First-principles data

Within PBE, NaCl-type rubidium hydride is found to have a volume of 27.7 Å³/atom. When RbH (Fm-3m) is measured, the volume is 27.50 Å³/atom (diffraction).